According to HSE06, the (11-20) surface of Mg2Pd3Sn2 in R3m (9.0 Å film) has a N(E) within ~0.2 eV of E_F of 0.344 states/eV per atom.
At the r2SCAN+rVV10 level, the Ag4Ca5Zn(101) surface in P4/mmm, #123 (film thickness 3.6 Å) shows a N(E) within ~0.2 eV of E_F of 0.614 states/eV per atom.
At the PBEsol+SOC level, Ge2LuMn2 in I4/mmm, #139 shows a N(E) within ~0.2 eV of E_F of 0.553 states/eV per atom, a maximum spin magnetic moment on a single atom of 1.984 μ_B and a magnitude of the largest atomic orbital magnetic moment of 0.028 μ_B. Measurements on Ge2LuMn2 (I4/mmm) find an ordered moment of 2.32 μB (polycrystal, for Mn, 2 K, neutron powder diffraction).
According to HSE06, the Ag3GaPd4(100) surface in I4/mmm, #139 (film thickness 4.2 Å) has a N(E) within ~0.2 eV of E_F of 0.112 states/eV per atom.
According to r²SCAN, the (001) surface of MnPd4 in I4/m (3.9 Å film) (remark: not the ground state) has a N(E) within ~0.2 eV of E_F of 0.939 states/eV per atom, a spin polarisation in the vicinity of the Fermi level of -1.52 % and a maximum spin magnetic moment on a single atom of 4.406 μ_B.
At the PBEsol level, a film, in (110) orientation, of Ba2Pt3 (≈7-Å-thick layer) shows a N(E) within ~0.2 eV of E_F of 0.491 states/eV per atom.
At the HSE06 level, the GaK(001) surface in Pnma, #62 (film thickness 12.7 Å) (remark: doubtful) shows a N(E) within ~0.2 eV of E_F of 0.450 states/eV per atom.
At the r²SCAN level, the Au6Ba2MgSi(10-10) surface in R-3m, #166 (film thickness 7.8 Å) shows a N(E) within ~0.2 eV of E_F of 0.354 states/eV per atom.
At the LDA level, a film, in (110) orientation, of IrW (~8 Å slab cut parallel to {100} of the cubic parent structure, with Pt occupying the outermost Ir sites) shows a N(E) within ~0.2 eV of E_F of 0.697 states/eV per atom.
According to PBEsol, a film, in (110) orientation, of AsLaPt (thickness t ≈ 7 Å (ordered-cell indices), Eu substitution at the outermost La sites) has a N(E) within ~0.2 eV of E_F of 1.075 states/eV per atom, a spin polarisation in the vicinity of the Fermi level of 62.78 % and a maximum spin magnetic moment on a single atom of 6.765 μ_B.
At the HSE06 level, the C3GeSi4(010) surface in Pmn21, #31 (film thickness 11.5 Å) shows a N(E) within ~0.2 eV of E_F of 0.184 states/eV per atom.
According to PBEsol, the AuPt2Te3(0001) surface in P-3m1, #164 (film thickness 15.3 Å) has a N(E) within ~0.2 eV of E_F of 0.360 states/eV per atom.
According to optPBE-vdW, the HfRhScZn(110) surface in P4mm, #99 (film thickness 4.6 Å) has a N(E) within ~0.2 eV of E_F of 1.061 states/eV per atom.
At the LDA level, a film, in (101) orientation, of Mg5Y (~13 Å slab cut parallel to {301} of the tetragonal parent structure, with Cd occupying the outermost Mg sites) shows a N(E) within ~0.2 eV of E_F of 0.728 states/eV per atom.
According to LDA, a (0001) film of MnIr2Al4 (about 13 Å thick (on the ordered crystal's own axes)) has a N(E) within ~0.2 eV of E_F of 0.575 states/eV per atom, a spin polarisation in the vicinity of the Fermi level of -45.09 % and a maximum spin magnetic moment on a single atom of 2.837 μ_B.
At the optB88-vdW level, the AuSiY(11-20) surface in P63mc, #186 (film thickness 6.4 Å) (remark: doubtful) shows a N(E) within ~0.2 eV of E_F of 0.649 states/eV per atom.
At the optB88-vdW level, an ultrathin sheet of RuS in P4/nmm, #129 (thickness 1 layer) shows a N(E) within ~0.2 eV of E_F of 0.275 states/eV per atom.
According to vdW-DF2, the Co2NiRh(100) surface in I4/mmm, #139 (film thickness 3.6 Å) has a N(E) within ~0.2 eV of E_F of 1.225 states/eV per atom, a spin polarisation in the vicinity of the Fermi level of -64.20 % and a maximum spin magnetic moment on a single atom of 1.898 μ_B.
At the PBEsol level, the AgBiCl6Cs(100) surface in C2, #5 (film thickness 10.7 Å) (remark: doubtful: the average over energy may be far from the value at the Fermi level itself, and can even change the other way) shows a N(E) within ~0.2 eV of E_F of 0.433 states/eV per atom.
At the rev-vdW-DF2 level, the CoSiZr(100) surface in Pnma, #62 (film thickness 16.0 Å) shows a N(E) within ~0.2 eV of E_F of 0.767 states/eV per atom.
At the PBEsol level, the ordered Hf0.5Zr0.5B2(11-20) surface in P6/mmm, #191 (film thickness 7.9 Å) shows a N(E) within ~0.2 eV of E_F of 0.447 states/eV per atom.
At the HSE06 level, the Ag4Ge2Sr(100) surface in Cmmm, #65 (film thickness 11.0 Å) (remark: doubtful) shows a N(E) within ~0.2 eV of E_F of 0.303 states/eV per atom.
According to HSE06, the (110) surface of Pd4Cu5 in I4/mmm (5.7 Å film) (remark: doubtful) has a N(E) within ~0.2 eV of E_F of 0.221 states/eV per atom.
According to HSE06, the (111) surface of Ni6Zn2N in Fm-3m (12.5 Å film) has a N(E) within ~0.2 eV of E_F of 0.287 states/eV per atom.
At the vdW-DF2 level, the NiScTi(001) surface in Pnma, #62 (film thickness 3.7 Å) shows a N(E) within ~0.2 eV of E_F of 1.616 states/eV per atom.
At the r2SCAN+SOC level, the InSSc2(11-20) surface in R3m, #160 (film thickness 7.0 Å) shows a N(E) within ~0.2 eV of E_F of 0.765 states/eV per atom.
At the r²SCAN level, the (001) surface of UBiTe in P4/nmm (8.9 Å film) shows a N(E) within ~0.2 eV of E_F of 0.921 states/eV per atom, a spin polarisation in the vicinity of the Fermi level of 78.51 % and a maximum spin magnetic moment on a single atom of 2.705 μ_B.
According to r2SCAN+rVV10, CoGeMgRu in F-43m, #216 has a N(E) within ~0.2 eV of E_F of 0.384 states/eV per atom and an average v_F of 5.975 10⁵ m/s.
According to r2SCAN+D3(BJ), the Mo3Si3Ti2(010) surface in Ibam, #72 (film thickness 9.7 Å) has a N(E) within ~0.2 eV of E_F of 0.679 states/eV per atom.
At the r2SCAN+SOC level, Ag2La3Zn in P4/mmm, #123 shows a N(E) within ~0.2 eV of E_F of 0.854 states/eV per atom.
At the PBEsol+D3(BJ) level, the Au2CaSi2(100) surface in I4/mmm, #139 (film thickness 6.5 Å) (remark: doubtful) shows a N(E) within ~0.2 eV of E_F of 0.372 states/eV per atom.
At the HISS level, the NiRu3(11-20) surface in P-6m2, #187 (film thickness 4.0 Å) shows a N(E) within ~0.2 eV of E_F of 0.580 states/eV per atom.